First-principles data

According to GGA-PBEsol, Hf2CuNi (Amm2) (remark: without LO-TO splitting) has a highest optical phonon frequency at Γ of 222 cm-1.
At the GGA-PBEsol level, VW (P-3m1) ((3+3) SL) shows a calculated band gap E_g of 0.00 eV.
At the HSE06+D3 level, SbSeCl (C2/m) (+3% isotropic strain within the (100) plane) shows a calculated min. direct gap of 1.925 eV.
According to r²SCAN, Cu2ZrP2 (P-3m1) has a unit-cell edge length a of 3.801 Å, a lattice constant c of 6.157 Å, a ρ_calc of 6.042 g/cm3 and a mean distance to the closest neighbouring atom of 2.373 Å.
At the r²SCAN level, W2TiCr3 (Amm2) shows a lowest zone-center optical phonon frequency (negative if imaginary) of 151.4 cm-1.
At the vdW-DF3-opt2 level, Sc3BrCl2I6 (Cm) shows an energy relative to the composition-weighted average of ScBrI2 and ScClI2 in their Cm forms of 0.098 meV per atom.
At the evGW0@r2SCAN level, BaCaAg2AsP (C2/m) shows a calculated min. direct gap of 0.310 eV.
At the GGA-PBEsol level, V2MoFe (F-43m) shows a single-crystal elastic constant C12 of 143.2 GPa, a single-crystal elastic constant C44 of 75.81 GPa, a largest atomic spin magnetic moment of 0.276 Bohr magnetons, a Poisson's ratio (Hill) of 0.319, a longitudinal wave velocity of the polycrystalline aggregate of 6.636 km/s and a polycrystalline shear wave velocity of 3.419 km/s.
At the GGA-PBEsol level, Bi2O2Se (I4/mmm) (-3% isotropic strain within the (110) plane) (remark: without LO-TO splitting) shows a highest optical phonon frequency at Γ of 480 cm-1.
According to optPBE-vdW, tetragonal BaPbO3 (I4/mcm) (+1% isotropic strain within the (100) plane) has an E(ε) − E(0) of 1.505 meV per atom and an average of the two in-plane principal stresses (tension taken as positive) of 1.636 GPa.
At the HSEsol level, TiCr2 (Fd-3m) (-3% isotropic strain within the (001) plane) shows a volume of 12.3 Å³/atom. Measurements on unstrained TiCr2 (P63/mmc) find a volume of 14.05 Å³/atom (diffraction).
At the GGA-PBEsol level, BaRhO6I (P312) shows a static dielectric constant of 11.1.